Computed values

r²SCAN run on GeMg4O5 (space group I4/mmm), at 15 GPa finished: volume = 9.4 Å³ per atom
PBEsol+D3(BJ) run on GaSb (space group Pa-3, #205) finished: density of states within about 0.4 eV of the Fermi level = 0.186 states/eV per atom
SCAN0 run on C5H8BrIN2OS (space group P-1, #2) finished: theoretical band gap = 4.36 eV
rVV10 run on C6H10Se6 (space group C2, #5), under 6 GPa finished: hole mass (harmonic mean over directions) = 2.133 m_e
r²SCAN run on Ta7Rh6 (space group R-3m) finished: density of states within about 0.4 eV of the Fermi level = 0.811 states/eV per atom
PET-MAD-S 1.6 (machine-learned potential) run on In3Al2N5 (space group R-3m) finished: formation energy = -0.42 eV per atom
r2SCAN+D3(BJ) run on CCl3F (space group Pnma, #62) (remark: doubtful) finished: hole mass (harmonic mean over directions) = 4.403 m_e
HSE06+D3 run on C2H18CdN2O12S2 (space group P-1), +0.8% biaxial strain in the (001) plane finished: volume = 8.9 Å³ per atom; vs experiment: unstrained C2H18CdN2O12S2 (P-1): volume 9.09 Å³/atom (293 K, diffraction)
PBEsol run on GaIn4PSb4 (space group Imm2, #44) finished: formation energy = -0.08 eV per atom
HISS run on Ge2Ni4Si2Zr3 (space group Immm, #71), +3% (010) biaxial strain finished: volume = 14.9 Å³ per atom
PBEsol run on As4Ga6InP3 (space group R3m, #160) finished: hole mass (harmonic mean over directions) = 0.126 m_e
PBEsol run on Cs2NaLi2Br5 (space group P-1) finished: formation energy = -1.75 eV per atom
r²SCAN run on Cd3GeO4 (space group P1, #1) finished: onset of strong absorption (10 per μm) = 2.694 eV, reflectance at 589 nm = 18.72 %, refractive index at 589 nm = 2.500, extinction coefficient at 589 nm = 0.231, refractive index at 193 nm = 1.534, extinction coefficient at 193 nm = 0.646
LDA run on Cu3PbPd4 (space group I4/mmm, #139) (remark: doubtful: it includes the strain energy of another functional's geometry) finished: formation energy = -0.11 eV per atom
r²SCAN run on CaOPdS2 (space group Cmcm, #63), at the lattice parameters of SrPdS2O finished: density of states within about 0.2 eV of the Fermi level = 0.400 states/eV per atom
HISS run on Mo3Nb4Ni2 (space group P-3m1, #164), uniaxial strain ∥ [1-100]: -0.75% finished: density of states within about 0.2 eV of the Fermi level = 0.579 states/eV per atom, energy relative to the unstrained cell = 0.598 meV/atom, uniaxial stress, positive in tension = -1.634 GPa
r²SCAN run on Hf4PdPt (space group P4/mmm, #123), -1.5% (001) biaxial strain finished: strain normal to the (001) plane = 2.376 %
PBEsol run on rhombohedral double perovskite Ba2BiO6Ta, under 3 GPa finished: lattice constant a = 6.039 Å, lattice constant c = 14.45 Å, density = 8.302 g/cm³, mean distance to the nearest neighbour = 2.152 Å, shortest distance from Ba to its first shell of neighbours = 2.647 Å, longest distance from Ba to its first shell of neighbours = 2.647 Å
rVV10 run on Nb3S6Se2V (space group P3m1, #156) finished: density = 4.625 g/cm³, mean distance to the nearest neighbour = 2.498 Å, lattice constant a = 3.374 Å, lattice constant c = 24.76 Å, mean distance from the Nb site to its 6 nearest neighbours = 2.523 Å
MS-B86bl run on Al3PtTi2 (space group P63/mmc, #194) finished: density of states within about 0.4 eV of the Fermi level = 0.619 states/eV per atom, spin polarisation near the Fermi level = -13.99 %, largest spin moment on one atom = 0.794 μB
WC run on CGaTaZr (space group P-3m1, #164) finished: density of states within about 0.2 eV of the Fermi level = 0.295 states/eV per atom
MACE-MPA-0 (machine-learned potential) run on AuCu3-type Al3Pu, +1.5% (001) biaxial strain finished: highest zone-centre vibration of the computed cell = 230.8 cm⁻¹, energy relative to the unstrained cell = 4.181 meV/atom, mean in-plane stress, positive in tension = 2.219 GPa
MACE-MPA-0 (machine-learned potential) run on Fe3Mn2Ni6Pd (space group Pmm2, #25) (remark: without LO-TO splitting) finished: highest zone-center phonon = 251 cm⁻¹
r2SCAN+SOC run on Co4SnU (space group F-43m, #216), uniaxial strain ∥ [111]: +1.5% finished: density of states within about 0.2 eV of the Fermi level = 1.094 states/eV per atom
r²SCAN run on Sc2In2Al3N7 (space group Cm), -1.6% uniaxial strain along [010] finished: electron effective mass = 0.87 electron masses
r²SCAN run on OS3Sc2Sr (space group Cmc21, #36), +1.5% (001) biaxial strain finished: theoretical smallest direct gap = 1.572 eV
PET-OMat-S (machine-learned potential) run on GePdPt3Si3 (space group R3m, #160) (remark: without LO-TO splitting) finished: highest zone-center phonon = 303 cm⁻¹
PBEsol run on Au3Pd4V (space group Fmmm, #69), -2% (001) biaxial strain finished: volume = 15.0 Å³ per atom
SevenNet-l3i5 (machine-learned potential) run on Al2AsSb (space group R3m) finished: formation energy = -0.31 eV per atom
HISS run on Cu2ErLaSi2 (space group P-3m1, #164) finished: magnetic moment = 0.51 μB per atom
TASK run on COSe (space group R3m, #160), +4.5% (10-10) biaxial strain (remark: doubtful) finished: electron effective mass = 3.59 electron masses
HSE06+D3 run on C7H6Cl4N2O2 (space group Cc, #9), under 8 GPa finished: theoretical smallest direct gap = 3.757 eV